1. zinc blende indium monophosphide in F-43m, ε_[111] = +2.4%, uniaxial: HSE03 calculated smallest direct gap 1.115 eV [measured: unstrained InP (zincblende, F-43m): band gap = 1.42 eV (direct)]
2. rock salt rubidium chloride: PBEsol volume 35 Å³ per atom [measured: volume = 35.63 Å³/atom (diffraction)]
3. IrAg in P-6m2, on the lattice of IrCu: PBEsol (remark: doubtful) resistivity at 300 K 13 μΩ cm
4. B2 GaRu, ε_biax = -1% in the (110) plane: PBEsol resistivity at 300 K 11 μΩ cm
5. Zn2CaSb2 in P-3m1: PBE+D3(BJ) density of states within about 0.2 eV of the Fermi level 0.043 states/eV per atom
6. SrSi2 (strontium disilicide) in P6/mmm: MACE-MPA-0 (machine-learned potential) elastic constant C44 37.63 GPa, Poisson's ratio (Hill average) 0.343
7. TaTl3S4 in I-43m: LDA (remark: doubtful: it includes the strain energy of another functional's geometry) energy of formation -0.6 eV per atom
8. cubic aluminium arsenide, ε_[001] = +4.5%, uniaxial: SevenNet-0 (machine-learned potential) (remark: without LO-TO splitting) top optical phonon 285 cm⁻¹ [measured: unstrained AlAs (zinc blende, F-43m): highest zone-centre phonon = 363 cm⁻¹ (Raman)]
9. fluorite-type Ga2Au: LDA volume 19 Å³ per atom [measured: volume = 18.57 Å³/atom (diffraction)]
10. ZnSiN2 in R3m, -0.75% biaxial strain in the (0001) plane: vdW-DF hole mass (harmonic mean over directions) 0.607 m_e, energy relative to the unstrained cell 1.573 meV/atom, mean in-plane stress, positive in tension -3.080 GPa
11. ZnTe in F-43m, +2% uniaxial strain along [111]: PBE hole mass (harmonic mean over directions) 0.193 m_e [measured: unstrained ZnTe (zincblende, F-43m): hole mass = 0.65 m_e (300 K)]
12. ZnMgO2 in P-6m2, ε_biax = -1% in the (0001) plane: PBEsol bulk modulus 150 GPa
13. BaAlSi in P-6m2: PET-OMAD-S (machine-learned potential) elastic constant C44 35.10 GPa, Poisson's ratio (Hill average) 0.196, longitudinal speed of sound in a polycrystal 4.867 km/s, transverse speed of sound in a polycrystal 2.993 km/s, elastic Debye temperature 328.3 K
14. O3-sodium cobalt oxide: PET-OMAD-S (machine-learned potential) volume 9 Å³ per atom
15. TiWIrCu in P4mm: PBEsol volume 14 Å³ per atom
16. Ga2YN3 in P3m1: PBE hole mass (harmonic mean over directions) 1.054 m_e
17. Zn5La in P6/mmm: PET-OMAD-S (machine-learned potential) elastic constant C44 48.24 GPa, Poisson's ratio (Hill average) 0.287, longitudinal speed of sound in a polycrystal 4.175 km/s, transverse speed of sound in a polycrystal 2.281 km/s, elastic Debye temperature 292.6 K
18. cubic dilithium sulfide, (110) in-plane biaxial strain of +3%, no out-of-plane cell relaxation: PET-MAD-S 1.6 (machine-learned potential) energy relative to the unstrained cell 8.565 meV/atom, mean in-plane stress, positive in tension 2.772 GPa
19. KN3 (potassium azide) in R-3m: PBEsol mean electron mass 1.09 electron masses
20. α-zirconium, under 4.5 GPa: PBE (remark: without LO-TO splitting) top optical phonon 172 cm⁻¹
21. LaCuSe2 in R-3m: PBEsol (remark: without LO-TO splitting) top optical phonon 325 cm⁻¹
22. Ru2Ti in I4/mcm, lattice parameters set to TiSb2 values: PBEsol density of states within about 0.4 eV of the Fermi level 1.667 states/eV per atom
23. WVN in R3m: PBEsol volume 11 Å³ per atom
24. rock-salt BaSe in Fm-3m, -0.5% biaxial strain in the (001) plane: r2SCAN+D4 energy relative to the unstrained cell 0.666 meV/atom, mean in-plane stress, positive in tension -0.528 GPa
25. vacancy-ordered double perovskite cesium hexabromostannate(IV): PBEsol Poisson's ratio (Hill average) 0.265, longitudinal speed of sound in a polycrystal 2.060 km/s, transverse speed of sound in a polycrystal 1.164 km/s, elastic Debye temperature 117.8 K
26. rhombohedral CuScO2, ε_biax = +2% in the (10-10) plane: PBEsol lattice constant a 3.185 Å, lattice constant c 17.32 Å, density 4.520 g/cm³, mean distance to the nearest neighbour 1.911 Å, shortest distance from Cu to its first shell of neighbours 1.845 Å, longest distance from Cu to its first shell of neighbours 1.845 Å [measured: unstrained CuScO2 (R-3m): a = 3.216, c = 17.089 Å (diffraction)]
27. fluorite-type platinum dialuminide in Fm-3m: MEAM (force field) lowest optical phonon at the zone centre (negative if imaginary) 346.8 cm⁻¹
28. cubic Ag2O in Pn-3m, at 12 GPa: r2SCANh calculated band gap 1.2 eV [measured: Ag2O (Pn-3m) at ambient pressure: band gap = 1.2 eV (approximate value)]
29. Rb4I3F in Pm-3m: PBEsol (remark: doubtful) hole mass (harmonic mean over directions) 7.086 m_e
30. Al2SeS in R3m, on the lattice of Ga2SeS: rev-vdW-DF2 mean distance to the nearest neighbour 2.402 Å, mean distance from the Al site to its 4 nearest neighbours 2.445 Å
31. Ga2AlN3 in P3m1: TPSS calculated smallest direct gap 2.166 eV [measured: Ga2AlN3 (alloy, P63mc): band gap = 4.09 eV (film, photoluminescence peak)]
32. 2H-carborundum in P63mc, under 6 GPa: PET-OMAD-S (machine-learned potential) elastic constant C44 158.0 GPa, Poisson's ratio (Hill average) 0.186, longitudinal speed of sound in a polycrystal 12.21 km/s, transverse speed of sound in a polycrystal 7.588 km/s, elastic Debye temperature 1153 K [measured: SiC (3C, F-43m) at ambient pressure: Debye temperature = 1200 K; SiC (6H, P63mc) at ambient pressure: Poisson's ratio = 0.17; SiC (phase not stated) at ambient pressure: transverse speed of sound = 7.2 km/s (ceramic, armour-grade tile, density 3.155 g/cm3, ultrasonic); SiC (α, P63mc) at ambient pressure: longitudinal speed of sound = 12.06 km/s (ceramic, 1% voids, 3.177 g/cm3)]